At the DFT (PBEsol) level, CuInTe2 (I-42d) shows a single-crystal elastic constant C44 of 28.51 GPa, an ω_max(Γ) of the simulation cell of 179.7 1/cm, a νH of 0.320, a polycrystalline longitudinal sound velocity of 3.598 km/s, a polycrystalline transverse sound velocity of 1.851 km/s and a Debye temperature from elastic constants of 199.5 K. Measurements on it find a Poisson's ratio of 0.313, a longitudinal speed of sound of 3.516 km/s (polycrystal, 295 K, ultrasonic pulse-echo), a transverse speed of sound of 1.85 km/s (at room temperature, by ultrasonic pulse-echo, on a polycrystal) and a Debye temperature of 195 K (chalcopyrite).
At the HSE06 hybrid DFT level, Be4Si3CN8 (C2) shows a theoretical E_gap of 4.9 eV.
At the DFT (PBEsol) level, Ca2Rh3Cu2B4 (Fmmm) shows a B0 of 146 GPa.
At the r2SCAN meta-GGA level, Hg4Zn2SeTe5 (Cm) shows an average distance from Zn to its 4 nearest neighbors of 2.655 angstrom.
According to HSE06 hybrid DFT, Al2NP (P-4m2) (uniaxial [100] strain of -2.4%) (remark: doubtful: the average over energy may be far from the value at the Fermi level itself, and can even change the other way) has an electronic density of states near the Fermi level (within about 0.2 eV) of 0.059 states/eV per atom.
At the PET-MAD-S 1.6 (machine-learned potential) level, Ti6PdIn (Pm-3) shows a formation energy per atom of -0.2 eV/atom.
According to DFT (PBEsol), TaNbMo8 (P-1) has an atomic volume of 16 Å³/atom.
According to RS-DDH, Si3GeC6 (Cm) has a theoretical E_gap of 1.3 eV.
At the r²SCAN+D3(BJ) level, Ca2VO3 (Immm) shows a magnetization M of 0.0 μB per atom.
According to SevenNet-0 (machine-learned potential), ScInW2N6 (Pm) ((100) biaxial strain, ε∥ = -3%, ε⊥ = 0) has a lowest zone-centre optic mode frequency (negative when imaginary) of 44.00 1/cm.
At the SevenNet-0 (machine-learned potential) level, Zn2BiSbO6 (R-3) (remark: without LO-TO splitting) shows a highest Γ-point phonon frequency of 612 1/cm.
At the r2SCAN meta-GGA level, K2AgOBr (P4/mmm) (remark: doubtful) shows a harmonic average of the effective mass of holes over crystal directions of 1.446 m_e.
At the TM level, In2Ga3N5 (I-4m2) shows an atomic volume of 13 Å³/atom.
According to DD-PBE0, Cs2Mg2PAs (P4mm) has a theoretical E_gap of 2.0 eV.
According to HSE06 hybrid DFT, Ca4Si2Se7S (Pm) has a theoretical E_gap of 3.4 eV.
According to r2SCAN meta-GGA, ZrPtGe (F-43m) (at 6 gigapascals) has an atomic volume of 19 Å³/atom. Experiment gives ZrPtGe (Pnma) at ambient pressure a volume of 16.91 Å³/atom (295 K, diffraction).